Simulation summary

With DFT-PBEsol, we obtain for Li3Cl2At (Imm2) (-1.2% biaxial strain in the (001) plane) (remark: without LO-TO splitting) a top optical phonon of 385 cm⁻¹.

Calculations on AgCuAl2Te4 (I-4) (+1% biaxial strain parallel to (100)) with DFT (r2SCAN) yield an energy relative to the unstrained cell of 1.124 meV/atom and a mean in-plane stress, positive in tension of 0.615 GPa.

Calculations on La2NiP2 (I4/mmm) (-1.5% biaxial strain parallel to (100)) with hybrid DFT (HSE06) yield a density of states within about 0.2 eV of the Fermi level of 0.160 states/eV per atom, an energy relative to the unstrained cell of 4.721 meV/atom and a mean in-plane stress, positive in tension of -2.046 GPa.

With DFT (r2SCAN), we obtain for KSrSb (P4/nmm) a median energy of the optical transitions of 3.569 eV.

Calculations on orthorhombic NiGe (Pnma) with AM05 yield a volume of 13.1 Å³ per atom. As measured, it has a volume of 13.40 Å³/atom (diffraction).

Calculations on Sc2PtPd (P4/mmm) with DFT-PBEsol yield an energy of formation of -1.06 eV per atom.

Calculations on Mg3Ti4Al (P4/mmm) with HISS yield a density of states within about 0.2 eV of the Fermi level of 0.395 states/eV per atom.

Calculations on Au6LiAg (Cmmm) with HSE03+SOC yield a density of states within about 0.2 eV of the Fermi level of 0.239 states/eV per atom.

Calculations on ordered Hf0.5Zr0.5PtGa2 (Amm2) (at 8 GPa) with MACE-MPA-0 (machine-learned potential) yield a lowest optical phonon at the zone centre (negative if imaginary) of 77.37 cm⁻¹.

Calculations on B2AsP (P-4m2) with DFT (r2SCAN) yield a density of 4.190 g/cm³, a mean distance to the nearest neighbour of 2.000 Å, a lattice constant a of 3.292 Å, a lattice constant c of 4.662 Å and a mean distance from the P site to its 4 nearest neighbours of 1.983 Å.

Calculations on La2BiSb2 (Immm) with AM05+U yield a density of states within about 0.2 eV of the Fermi level of 0.581 states/eV per atom.

With PET-OMAD-S (machine-learned potential), we obtain for Sc3InBN5 (Imm2) a lowest optical phonon at the zone centre (negative if imaginary) of -694.0 cm⁻¹.

With DFT-PBEsol, we obtain for ordered InGaS2.5Se0.5 (C2) (uniaxial ε_[100] = -4.5%, ε⊥ = 0) an energy relative to the unstrained cell of 18.61 meV/atom and a uniaxial stress, positive in tension of -6.826 GPa.

Calculations on ordered SnPbS0.5SeTe0.5 (Pmm2) with PET-MAD-S 1.6 (machine-learned potential) (remark: without LO-TO splitting) yield a top optical phonon of 201 cm⁻¹.

With LAK, we obtain for Sc3GaAl2N6 (P-3m1) (remark: doubtful: it includes the strain energy of another functional's geometry) an energy of formation of -1.45 eV per atom.

With DFT-PBEsol, we obtain for Hf2Sn (Cmmm) (+2% biaxial strain in the (100) plane, other dimensions held) a density of states within about 0.2 eV of the Fermi level of 0.704 states/eV per atom, an energy relative to the unstrained cell of 12.70 meV/atom and a mean in-plane stress, positive in tension of 4.592 GPa.

Calculations on Sc6CoNi3Zn2 (I4mm) (+1.6% biaxial strain in the (001) plane, other dimensions held) with MACE-MPA-0 (machine-learned potential) (remark: without LO-TO splitting) yield a top optical phonon of 217 cm⁻¹.

With hybrid DFT (HSE06), we obtain for BeMg3SeTeS2 (Cm) a calculated band gap of 3.43 eV.

Calculations on Mg2AgAl (P6_3/mmc) with DFT-PBEsol yield a density of states within about 0.2 eV of the Fermi level of 0.268 states/eV per atom, a shear modulus (Hill average) of 36.04 GPa, a Young's modulus (Hill average) of 91.19 GPa, an elastic constant C11 of 140.6 GPa, an elastic constant C12 of 56.65 GPa and an elastic constant C13 of 20.30 GPa.

Calculations on Co2RuSn (Fm-3m) with hybrid DFT (HSE06) yield a density of states within about 0.2 eV of the Fermi level of 0.314 states/eV per atom, a spin polarisation near the Fermi level of -17.73 % and a largest spin moment on one atom of 2.156 μB.

Calculations on NbMo2CrO6 (R3) (using the VMo2CrO6 cell parameters) with DFT-PBEsol (remark: doubtful) yield a lowest optical phonon at the zone centre (negative if imaginary) of 216.8 cm⁻¹.

Calculations on TiTa2W (C2) with DFT-PBEsol yield a volume of 16.7 Å³ per atom.

With DFT (r2SCAN), we obtain for Pb7Se6Te (R3m) a volume of 39.2 Å³ per atom.

With BEEF-vdW, we obtain for CsCaP (P4/nmm) (-1% biaxial strain in the (001) plane) an energy relative to the unstrained cell of 1.018 meV/atom and a mean in-plane stress, positive in tension of -0.439 GPa.

Calculations on Na2AuH5 (I4mm) with hybrid DFT (HSE06) yield a density of 4.064 g/cm³, a mean distance to the nearest neighbour of 1.890 Å, a lattice constant a of 5.085 Å, a lattice constant c of 7.836 Å and a mean distance from the Na site to its 10 nearest neighbours of 2.642 Å.

With DFT (LDA), we obtain for MgScCuPt (P4mm) an energy of formation of -0.63 eV per atom.

Calculations on 3R-molybdenum disulphide (R3m) (-0.8% biaxial strain parallel to (0001)) with r2SCAN+D3(BJ) yield a volume of 17.6 Å³ per atom. Measurements on unstrained MoS2 (R3m) find a volume of 17.68 Å³/atom (diffraction).

Calculations on Cr2Ir (Cmcm) with HISS yield a volume of 12.2 Å³ per atom.

Calculations on TiNbNi2Zn2 (P-3m1) (-1% uniaxial strain along [1-100]) with DFT-PBEsol yield a volume of 13.1 Å³ per atom.

With SevenNet-0 (machine-learned potential), we obtain for ordered AuAlSe1.5S0.5 (P1) a shear modulus (Hill average) of 20.82 GPa, a Young's modulus (Hill average) of 55.18 GPa, a highest zone-centre vibration of the computed cell of 344.7 cm⁻¹, an energy of mixing from AuAlS2 and AuAlSe2 in the P2/c structure of 4.993 meV/atom, a Poisson's ratio (Hill average) of 0.325 and a longitudinal speed of sound in a polycrystal of 3.440 km/s.

Calculations on ordered TiS0.5Se1.5 (Pm) (uniaxial ε_[100] = +3%, ε⊥ = 0) with rVV10 yield a density of states within about 0.2 eV of the Fermi level of 0.261 states/eV per atom, an energy relative to the unstrained cell of 2.103 meV/atom and a uniaxial stress, positive in tension of 1.007 GPa.

With B3LYP, we obtain for CdSc2O4 (P-42m) (on the lattice of CdGa2O4) (remark: without LO-TO splitting) a top optical phonon of 704 cm⁻¹.